Compound; Space group; Case; Functional; Remark; Result; experimental value
C4H12F4O2S2Sn2; P-1; pressurized to 4.5 GPa; DFT-HSE06; -; calculated E_g (direct) 5.211 eV; -
Y2NiPdSn; Imm2; -; DFT-r2SCAN; -; heat of formation -0.79 eV atom⁻¹; -
Ta2Ir5Mn; Amm2; -; PET-OMat-S (machine-learned potential); -; lowest q = 0 optical phonon frequency ν_opt (minus sign if imaginary) 91.02 cm⁻¹; -
Nb6AlGaC2; Amm2; (010)-plane biaxial strain: +3%; DFT-r2SCAN; -; "first-shell Nb bond distance (max.) 2.238 Å; lattice strain Δd/d_0 of the (010) planes -3.041 %"; -
C10H5FN2; P-1; pressurized to 1.5 GPa; r2SCAN+D3(BJ); doubtful: two programs disagree under rVV10; "length of lattice vector b 6.755 Å; length of lattice vector c 8.731 Å"; C10H5FN2 (P-1): a = 6.954, b = 7.366, c = 9.149 Å (single crystal, 293 K, single-crystal X-ray diffraction, on the paper's own axes)
RuPt3GeSi3; R3; -; DFT (LDA); doubtful: it includes the strain energy of another functional's geometry; heat of formation -0.45 eV atom⁻¹; -
hexachlorobenzene (C6Cl6); -; -; DFT (LDA); doubtful; reciprocal of the direction-averaged inverse hole effective mass 1.589 mₑ; -
Sb2S3; -; free-standing 2D crystal; DFT-r2SCAN; -; ionization energy 5.75 eV; -
Hf2Ti2BiSb; I4mm; -; DFT-r2SCAN; -; volume per atom 20.7 Å³/atom; -
Sn9Si7; P3m1; -; SevenNet-l3i5 (machine-learned potential); without LO-TO splitting; ω_max(Γ) 395 cm⁻¹; -
HgBrI; Cmc21; -; r2SCAN+D3(BJ); -; "strong-absorption onset (α = 10 μm⁻¹) 3.055 eV; reflectivity at 589 nm 17.04 %; refractive index at 589 nm 2.406; k at 589 nm 0.000; refractive index at 193 nm 1.762; k at 193 nm 1.394"; -
Sr2Hf2ZrO8; C2/m; -; MACE-MPA-0 (machine-learned potential); -; lowest q = 0 optical phonon frequency ν_opt (minus sign if imaginary) 79.96 cm⁻¹; -
SrZrO3; Cmcm; pressurized to 7.5 GPa; rigid-ion Morse (force field); -; volume per atom 13.5 Å³/atom; SrZrO3 (Pnma) at ambient pressure: volume = 13.79 Å³/atom (diffraction)
Pb3Hg2SSe4; R3m; -; DFT-HSE06; doubtful: it includes the strain energy of another functional's geometry; heat of formation -0.37 eV atom⁻¹; -
TaNb4N5; R-3m; -; DFT-PBEsol; -; DOS within ~0.2 eV of E_F 0.459 states/eV per atom; -
MgMnSn2O6; R3; -; DFT-PBEsol; -; volume per atom 11.6 Å³/atom; -
Cd3Hg2Se4Te; R3m; -; DFT-PBEsol; -; "second-order elastic constant C44 12.56 GPa; polycrystalline Poisson's ratio ν (Hill average) 0.366; longitudinal sound speed in the polycrystalline material 3.205 km/s; transverse acoustic velocity v_T in polycrystalline form 1.472 km/s; Debye temperature from elastic wave velocities 159.7 K"; -
ZrCu2Si; P63/mmc; -; DFT-r2SCAN; -; "density 7.014 g/cm3; mean nearest-neighbor separation 2.497 Å; a-axis length 4.024 Å; length of lattice vector c 8.320 Å; mean distance d_avg of the 6 nearest atoms from the Si site 2.433 Å"; -
TaNbSn4; I422; -; TM; doubtful: it includes the strain energy of another functional's geometry; heat of formation -0.21 eV atom⁻¹; -
Ba6SSe3Te2; C2/m; -; PET-OMat-S+D3(BJ) (machine-learned potential); -; "G_VRH 20.28 GPa; isotropic Young's modulus in the Voigt–Reuss–Hill (VRH) scheme 51.23 GPa; polycrystalline Poisson's ratio ν (Hill average) 0.263; longitudinal sound speed in the polycrystalline material 3.571 km/s; transverse acoustic velocity v_T in polycrystalline form 2.024 km/s; Debye temperature from elastic wave velocities 199.9 K"; -
Ag12Sn3Au; Fmm2; -; DFT-HSE06; -; calculated electronic band gap 0.00 eV; -
LaBiCu2O4; P-3m1; -; DFT-r2SCAN; -; volume per atom 17.7 Å³/atom; -
Cs2RbKCd4Sb4; C2/m; -; PET-OMat-S (machine-learned potential); -; volume per atom 40.2 Å³/atom; -
Lu2TiNbO7; Cm; -; HSEsol; -; maximum spin magnetic moment on a single atom 0.555 μ_B; -